Simulation summary

When β-iron monoboride in Pnma is calculated with MACE-MPA-0 (machine-learned potential), the cell volume per atom is 8.4 Å³/atom. In the lab, it shows a volume of 8.23 Å³/atom (300 K, diffraction).

We ran PBEsol on Hf2Ti2VN5 in C2/m (+1% biaxial strain in the (001) plane) and found that its cell volume per atom is 10.2 Å³/atom.

When the tin germanide Sn3Ge5 in Pm (at 2 GPa) is calculated with r2SCAN, the cell volume per atom is 26.4 Å³/atom.

When HfZrSSe3 in P3m1 (+1.5% biaxial strain in the (0001) plane) is calculated with optB88-vdW, the cell volume per atom is 25.3 Å³/atom.